DFT results

Formula  Symmetry  System  Method  Calculated band gap [eV]  experiment
tetragonal AgHg2AlSe4  I-42m, tetragonal  -  DFT-r2SCAN  0.42  -
orthorhombic Eu2MgZnAl6  C222, orthorhombic  under biaxial strain of +3% in the (100) plane  DFT-PBEsol  0.00  -
Y2Si2O7  P21/m  -  DD-r2SCANH  8.62  -
cubic ScPd3  Pm-3m, cubic  in the CmPd3 lattice  v2-sregTM  0.00  -
orthorhombic Pt3Cu2Al  Cmmm, orthorhombic  -  DFT (LDA)  0.00  -
Li3VO4  P2/c  -1% uniaxial strain along [010]  DFT-HSE06  3.75  unstrained Li3VO4 (Pmn21): optical gap = 3.87 eV (single crystal, UV-visible transmission edge)
Sc4SbTe4  C2/m  -  DFT-HSE06  0.00  -
hexagonal Ir2Te  P6_3/mmc, hexagonal  -  DFT-HSE06  0.00  -
monoclinic W4Se5Te3  Cm, monoclinic  ε = +3.6% along [010], all other strain components zero  DFT (LDA)  0.65  -
HfAl8  I4/mmm  -  DFT-HSE06  0.00  -
Cd2Y3  P4/mmm  at 6 GPa  DFT-HSE06  0.00  -
orthorhombic Pd3S  Cmcm, orthorhombic  ε = +3% along [100], all other strain components zero  DFT-HSE06  0.00  -
monoclinic SbAs3Se6  P2_1/m, monoclinic  uniaxially strained by +1.6% along [100]  GLLB-SC  1.06  -
orthorhombic CsMg2Cu2As3  Pmmm, orthorhombic  -  AM05  0.00  -
tetragonal Y12AlSn3  P4/mmm, tetragonal  -  r2SCAN-L  0.00  -
rhombohedral Mg2ZrTiO6  R3, rhombohedral  under biaxial strain of +3% in the (11-20) plane  DFT-HSE06  5.15  -